Calculated properties

GGA-PBEsol run on pyrite CuS₂ finished: lattice constant a = 5.720 Å; vs measured: a = 5.789 Å (diffraction)
GGA-PBEsol run on orthorhombic Hf₃SnZr₂ (space group #25) finished: lattice constant a = 3.181 Å, lattice constant b = 15.16 Å, lattice constant c = 5.389 Å